O3-ScNaO$_{2}$ (space group R$\bar{3}$m) by PW91 => cell volume per atom 12 Å3/atom; vs experimental value: volume 11.77 Å³/atom (diffraction)
ZrNbMoC2 (space group R3m) by DFT-PBEsol => cell volume per atom 13 Å3/atom
hexagonal zinc selenide, pressure: 2 GPa by PET-OMat-S (machine-learned potential) => cell volume per atom 23 Å3/atom; vs experimental value: ZnSe (P63mc) at ambient pressure: volume 22.39 Å³/atom (diffraction)
B$_{2}$PSb (space group R3m) by MACE-MPA-0+D3(BJ) (machine-learned potential) => cell volume per atom 15 Å3/atom
SrHgO$_{2}$ (strontium mercury oxide) (space group R$\bar{3}$m) by DFT-PBE => cell volume per atom 21 Å3/atom; vs experimental value: SrHgO2 (P3221): volume 20.14 Å³/atom (diffraction)
AlYNAs (space group P3m1) by DFT-PBEsol => cell volume per atom 20 Å3/atom
Al$_{2}$GaNP$_{2}$ (space group P3m1) by PET-OMat-S+D3(BJ) (machine-learned potential) => cell volume per atom 17 Å3/atom
magnesium oxide (MgO), pressure: 4.5 GPa by LAK => cell volume per atom 9 Å3/atom; vs experimental value: MgO (Fm-3m) at ambient pressure: volume 9.34 Å³/atom (296 K, diffraction)